Simulation summary

At the MACE-MPA-0+D3(BJ) (machine-learned potential) level, cobalt antimony sulfide (CoSbS) [P2_13] (-0.8% isotropic strain within the (001) plane) shows an energy relative to the unstrained cell of 2.056 meV/atom and a mean in-plane stress, positive in tension of -2.589 GPa. According to CHGNet 0.3.0 (machine-learned potential), Cd2STe [P4/mmm] has a lowest optical phonon at the zone centre (negative if imaginary) of -111.5 cm⁻¹. At the DFT-PBE level, NbYCd2O6 [Cc] shows a volume of 15 Å³/atom. At the TASK level, cubic perovskite barium titanium oxide shows a calculated smallest direct gap of 2.686 eV. Measurements on it find a band gap of 3.41 eV (thermal gap from high-temperature equilibrium conductivity (above 600 C), conductivity minimum vs PO2). According to DFT-PBE, MnCaSb2 [P4/nmm] has a magnetic moment of 0.0 μB/atom. At the DFT-PBEsol level, tantalum mononitride (TaN) [P6_3/mmc] (remark: without LO-TO splitting) shows a highest zone-center phonon of 674 cm-1. According to PBE+D3(BJ), Al4Te2SeS [P3m1] (+3% (0001) biaxial strain, out-of-plane dimension fixed) has a calculated smallest direct gap of 0.994 eV. At the HSE06+D3(BJ) level, rock-salt MgSe [Fm-3m] (remark: doubtful: it includes the strain energy of another functional's geometry) shows an energy relative to the zinc blende structure of -82.04 meV/atom. According to DFT-PBEsol, niobium mononitride (NbN) [Fm-3m] has a volume of 10 Å³/atom. When it is measured, the volume is 10.57 Å³/atom (diffraction). According to GLLB-SC, a sheet of InGaSe2 has a calculated smallest direct gap of 2.743 eV. At the DFT-PBEsol level, InSc2YN4 [Pmmm] (remark: without LO-TO splitting) shows a highest zone-center phonon of 604 cm-1. According to DFT-PBEsol, GeSiO4 [C2/m] (at 3 GPa) has a lattice constant a of 8.575 Å, a lattice constant b of 5.556 Å, a lattice constant c of 8.604 Å, a density of 5.338 g/cm³, a mean distance to the nearest neighbour of 1.803 Å and a shortest distance from O to its first shell of neighbours of 1.759 Å. According to DFT-PBE, In3Co2Dy2 [Pnma] has a formation energy of -0.3 eV/atom. According to PET-OMat-S (machine-learned potential), MnLa2Ba2O6 [I4/mmm] has a volume of 18 Å³/atom. At the AM05 level, a sheet of VSeTe (+1% biaxial strain in its plane) shows a largest spin moment on one atom of 1.227 μB. At the DFT-PBEsol level, hafnium orthosilicate (HfSiO4) [Cmmm] shows a formation energy of -3.0 eV/atom. In the lab, HfSiO4 (I41/amd) shows a formation enthalpy of -2050 kJ/mol, or -3.542 eV/atom (powder, 298 K, drop solution calorimetry). At the rVV10 level, SnVS4 [P2/m] (remark: not the ground state; doubtful: it includes the strain energy of another functional's geometry) shows a formation energy of -0.6 eV/atom. According to DFT-PBEsol, CuMgSrP2 [P3m1] has a calculated band gap of 0.0 eV. At the DFT (LDA) level, NiZrGe2 [Pmn2_1] (+2% isotropic strain within the (010) plane) shows a density of states within about 0.2 eV of the Fermi level of 0.408 states/eV per atom, an energy relative to the unstrained cell of 8.310 meV/atom and a mean in-plane stress, positive in tension of 4.192 GPa. At the r2SCAN+rVV10 level, NbTaZr2N4 [Pmm2] shows a formation energy of -1.7 eV/atom. At the DFT (r2SCAN) level, indium (In) [R-3m] shows a volume of 27 Å³/atom. When In (I4/mmm) is measured, the volume is 25.49 Å³/atom (diffraction). At the PET-MAD-S 1.6 (machine-learned potential) level, Cs4SnS4 [P-43m] (+0.75% uniaxial strain along [110]) shows an energy relative to the unstrained cell of 0.103 meV/atom and a uniaxial stress, positive in tension of 0.136 GPa. According to PBE0, BaCaHf2O6 [P4/mmm] (on the lattice of BaSrHf2O6) has a calculated smallest direct gap of 6.289 eV. According to DFT-PBEsol, Mn2GaAlIn2 [P4mm] (remark: not the ground state) has a volume of 17 Å³/atom. According to PBE+U, octalithium plumbate (Li8PbO6) [R-3] has a calculated band gap of 2.6 eV. At the DFT-PBEsol level, rock salt hafnium monocarbide shows a volume of 12 Å³/atom. According to HSE03, MoSnSe4 [P-6m2] has a calculated band gap of 0.0 eV. At the HSE06@PBE level, Zn2CdMgO4 [P3m1] (uniaxial strain ε = -1% along [11-20]) shows a calculated band gap of 1.9 eV. According to optB88-vdW, lanthanum hexaboride (LaB6) [Pm-3m] (uniaxial strain ε = +1.5% along [001]) has a density of states within about 0.2 eV of the Fermi level of 0.123 states/eV per atom, an energy relative to the unstrained cell of 3.216 meV/atom and a uniaxial stress, positive in tension of 6.584 GPa. According to DFT (r2SCAN), TaTiSi [Ima2] has a formation energy of -0.7 eV/atom. At the optB86b-vdW level, bcc Fe [Im-3m] shows a magnetic moment of 2.1 μB/atom. Measurements on it find a saturation moment per atom of 2.22 μB (magnetization). At the DFT-PBEsol level, a 2D slab of ZnGeCl6 shows an electron affinity of 5.2 eV.